crystal  symmetry  functional  formation enthalpy [eV/atom]  expt.
B2 potassium iodide  -  r²SCAN+rVV10  -1.7  KI (Fm-3m): formation enthalpy -327.9 kJ/mol, or -1.699 eV/atom (compiled standard enthalpy)
LaNpO2Te  Cmcm, #63  r2SCAN  -3.1  -
C4H12CuN10O2  P2_1/c, #14  r²SCAN+rVV10  -0.2  -
Sr2Zn3  Cmcm, #63  r2SCAN  -0.2  -
GaIn2Sn2  C2/m, #12  r2SCAN  0.1  -
AgBa4In  C2/c, #15  r2SCAN  -0.3  -
CsMgSbTe3  P2_1/m, #11  r²SCAN+rVV10  -0.8  -
KCoZrS3  P21/m  r2SCAN  -1.4  -
Ga2PtRhTi2  P-6m2, #187  r2SCAN  -0.8  -
Au9MnPd2  P4/mmm, #123  r2SCAN  -0.1  -
KFeBr3  Pnma  r²SCAN+U+rVV10  -1.3  -
HfZr3Sb2P2  P3m1  r2SCAN  -1.2  -
Au2Zn2Bi  I4/mmm  r2SCAN  -0.1  -
La2MgSe5Zn  Cmc2_1, #36  r2SCAN  -1.8  -
In3La7  Immm, #71  r2SCAN  -0.4  -
Ga9In2Zn  P4/mmm, #123  r2SCAN  0.1  -